1. NaIn2 (space group No. 194): LDA theoretical E_gap 0.0 eV
2. GeSiC2 (space group No. 160), under biaxial strain of +2.4% in the (0001) plane, other dimensions fixed: PBEsol electron band mass 0.32 m_0
3. hexagonal diamond Si (space group P63/mmc): modified Tersoff (force field) volume per atom 20 Å^3/atom [experiment: Si (Fd-3m): volume = 20.02 Å³/atom (diffraction)]
4. hexagonal close-packed Tl: r2SCAN volume per atom 30 Å^3/atom [experiment: volume = 28.57 Å³/atom (297 K, diffraction)]
5. TiWMoAl (space group F-43m): EAM (force field) bulk elastic modulus 161 GPa
6. CaMg2As2 (space group No. 164), in the unit cell of CaMg2Sb2: PBEsol theoretical E_gap 0.7 eV
7. Cd2SeS (space group No. 8): PET-OMAD-S (machine-learned potential) volume per atom 26 Å^3/atom
8. body-centered cubic Mo, P = 10 GPa: WC electronic DOS in a window of about ±0.2 eV centered on the Fermi energy 0.614 states/eV per atom, average electron speed at the Fermi level 8.232 10⁵ m/s, isotropically averaged Drude plasma energy 9.230 eV, directionally averaged resistivity–mean free path product 5.560 10⁻¹⁶ Ω m² [experiment: Mo (Im-3m): product of resistivity and mean free path = 6.2 10⁻¹⁶ Ω m² (film, 295 K, by Fuchs' model, Fuchs-Sondheimer fit of resistivity against thickness); Mo (Im-3m) at ambient pressure: plasma energy = 7.5 eV]
9. W5Nb3 (space group No. 155): r2SCAN bulk elastic modulus 257 GPa
10. HfC2 (space group No. 191), in the unit cell of HfB2: LDA electronic DOS in a window of about ±0.2 eV centered on the Fermi energy 0.293 states/eV per atom, average electron speed at the Fermi level 8.191 10⁵ m/s
11. NaTlO2 (space group No. 166): PET-OMAD-S (machine-learned potential) volume per atom 14 Å^3/atom
12. CsCl-type TiRu, under biaxial strain of +3% in the (110) plane, other dimensions fixed: PBEsol nearest-neighbor distance averaged over all atoms 2.665 Å, minimum first-shell distance around Ru 2.665 Å, first-shell Ru bond distance (max.) 2.717 Å
13. half-Heusler HfNiSn (space group F-43m): PBEsol volume per atom 18 Å^3/atom [experiment: volume = 18.77 Å³/atom (diffraction)]
14. rock salt LaSe (space group No. 225): LDA electronic DOS in a window of about ±0.2 eV centered on the Fermi energy 0.589 states/eV per atom, average electron speed at the Fermi level 6.892 10⁵ m/s, isotropically averaged Drude plasma energy 5.595 eV, directionally averaged resistivity–mean free path product 11.59 10⁻¹⁶ Ω m²
15. In3GaP4 (space group No. 115): HSEsol theoretical E_gap 1.5 eV [experiment: In0.75Ga0.25P (P63mc): band gap = 1.6 eV (nanostructure, 10 K, photoluminescence assigned to band-to-band emission)]
16. fcc Ag: PBEsol ω_max(Γ) of the simulation cell 175.8 1/cm, Poisson's ratio (Voigt–Reuss–Hill average) 0.364, polycrystalline P-wave velocity 3.933 km/s, transverse wave speed cT in a polycrystalline solid 1.817 km/s, Debye temperature derived from elastic moduli 238.8 K [experiment: Poisson's ratio = 0.379 (298 K), longitudinal speed of sound = 3.65 km/s (isotropic), transverse speed of sound = 1.59 km/s (from measured elastic properties), Debye temperature = 215 K (fcc, 298 K)]
17. rock-salt PbSe (space group Fm-3m), -0.8% biaxial strain in the (001) plane: HSEsol theoretical minimum direct energy gap 0.567 eV [experiment: unstrained PbSe (rocksalt, Fm-3m): smallest direct gap = 0.29 eV (300 K, direct)]
18. CoAl (space group No. 221), in the unit cell of IrAl: r2SCAN (remark: without LO-TO splitting) highest-frequency Γ mode without LO–TO splitting 249 1/cm
19. fluorite CaF2: PBEsol length of lattice vector a 5.418 Å, density ρ 3.260 g/cm³, nearest-neighbor distance averaged over all atoms 2.346 Å, minimum first-shell distance around Ca 2.346 Å, first-shell Ca bond distance (max.) 2.346 Å [experiment: a = 5.46 Å (fluorite, 298 K), density = 3.18 g/cm³ (natural)]
20. EuGe2-type CaSi2: WC (remark: doubtful: it includes the strain energy of another functional's geometry) E − E(R-3m) 8.43 meV/atom
21. NaAlSi (space group No. 129), +2% (001) biaxial strain: PBEsol volume per atom 21 Å^3/atom [experiment: unstrained NaAlSi (P4/nmm): volume = 21.03 Å³/atom (diffraction)]
22. Al2ScInN4 (space group R-3m): PBEsol (remark: without LO-TO splitting) highest-frequency Γ mode without LO–TO splitting 719 1/cm
23. MgHgS2 (space group No. 115), under biaxial strain of +2% in the (001) plane, other dimensions fixed: PBEsol E_strain 7.140 meV/atom, average in-plane stress (tensile positive) 2.361 GPa
24. rhombohedral perovskite KNbO3, -0.5% uniaxial deformation along [0001]: r2SCAN theoretical E_gap 2.6 eV